1. wurtzite beryllium telluride, -0.75% (0001) biaxial strain: DFT (PBEsol) (remark: without LO-TO splitting) top zone-centre optical mode 514 cm^-1; vs experiment: BeTe (F-43m): highest zone-centre phonon 461 cm⁻¹ (film, Raman scattering)
2. PbBr2 (lead dibromide) (Cmce), +1% (001) biaxial strain: rev-vdW-DF2 (remark: without LO-TO splitting) top zone-centre optical mode 141 cm^-1
3. nitratine (NaNO3) (R-3c), -3% biaxial strain in the (0001) plane, other dimensions held: DFT (PBE) (remark: without LO-TO splitting) top zone-centre optical mode 1383 cm^-1; vs experiment: NaNO3 (R-3c): highest zone-centre phonon 1384 cm⁻¹ (powder, film, micro-Raman)
4. 2H-gallium(III) phosphide, [0001], [11-20] shear strain component = +3.6%: DFT (PBEsol) (remark: without LO-TO splitting) top zone-centre optical mode 366 cm^-1; vs experiment: unstrained GaP (zinc blende, F-43m): highest zone-centre phonon 367 cm⁻¹ (Raman spectroscopy)
5. KLaTi2O6 (P4/mmm): DFT (PBE) (remark: without LO-TO splitting) top zone-centre optical mode 707 cm^-1
6. CuPt-ordered AlGaAs2, ε_[0001] = +1.5%, uniaxial: PET-OMat-S+D3(BJ) (machine-learned potential) (remark: without LO-TO splitting) top zone-centre optical mode 357 cm^-1
7. SnTi5C6 (C2/m): SevenNet-0 (machine-learned potential) (remark: without LO-TO splitting) top zone-centre optical mode 654 cm^-1
8. CdMg3O4 (Pm-3m), +1% (001) biaxial strain: DFT (PBEsol) (remark: without LO-TO splitting) top zone-centre optical mode 585 cm^-1
9. Al2NP (R3m), -1% (0001) biaxial strain: PBE+D3(BJ) (remark: without LO-TO splitting) top zone-centre optical mode 649 cm^-1
10. Al4PAs2Sb (Pm), -2.25% biaxial strain in the (010) plane, other dimensions held: DFT (PBEsol) (remark: without LO-TO splitting) top zone-centre optical mode 440 cm^-1
11. PdTi3Ge2Si2 (Pm): SevenNet-0 (machine-learned potential) (remark: doubtful: it relaxed to a cell whose proportions differ from the given one's by over 8%; without LO-TO splitting) top zone-centre optical mode 363 cm^-1
12. NbTaLiRbO6 (R3m): DFT (PBEsol) (remark: without LO-TO splitting) top zone-centre optical mode 904 cm^-1
13. BiSbSe2Te, two-dimensional (2D) nanosheet, in-plane strain: +2%, biaxial: r2SCAN meta-GGA (remark: without LO-TO splitting) top zone-centre optical mode 177 cm^-1
14. Mg4YSr (P63mc): PET-OMat-S (machine-learned potential) (remark: without LO-TO splitting) top zone-centre optical mode 279 cm^-1
15. NbTaP2 (Imm2), ε_[100] = -1%, uniaxial: DFT (PBEsol) (remark: doubtful: the k-mesh, or the interpolation on it, may be too coarse; without LO-TO splitting) top zone-centre optical mode 401 cm^-1
16. TaHfSi4 (P2/c): MACE-MPA-0 (machine-learned potential) (remark: without LO-TO splitting) top zone-centre optical mode 340 cm^-1